| compound | space group | case | measured | theory | remark | result |
|---|---|---|---|---|---|---|
| hafnium vanadium nitride HfVN2 | Pmmn | (001) surface plane, 5.1 Å thick film | - | PBE | - | work function Φ 3.62 eV |
| WMoCuAl5 | P4/mmm | neutral Al-on-W antisite, 32-atom cell | - | PBE | - | DOS near EF (about ±0.4 eV) 0.333 states/eV per atom |
| ordered Mg0.5Zn0.5O | P-4m2 | - | - | r2SCAN | - | bulk modulus B 137 GPa |
| HfTi2 | C2/m | (110) surface, 11.5 Å film | - | PBE | - | DOS near EF (about ±0.2 eV) 1.206 states/eV per atom |
| Co2GeNi2Si7 | Fmm2 | copper replacing silicon (Cu_{Si}) (site 1 of 5), sublattice concentration 1/14 | - | PBE | - | DOS near EF (about ±0.4 eV) 0.318 states/eV per atom |
| tantalum molybdenum sulfide TaMo3S8 | Pmm2 | phosphorus replacing sulfur (P_{S}) (site 1 of 4), sublattice concentration 1/16 | - | MACE-MPA-0 (machine-learned potential) | doubtful: it includes the strain energy of another functional's geometry | substitution energy 1.54 eV |
| ordered InP0.4As0.6 | R3m | - | - | PBE+D3(BJ) | doubtful: it includes the strain energy of another functional's geometry | E_form -0.19 eV per atom |
| BST50 | Pm | - | BaSrTi2O6 (alloy, Pm-3m): band gap 3.46 eV (film, optical absorption edge) | HSE06 | - | computed largest spacing between adjacent energy levels near the Fermi level 3.361 eV; computed energy gap between occupied and unoccupied states 3.361 eV |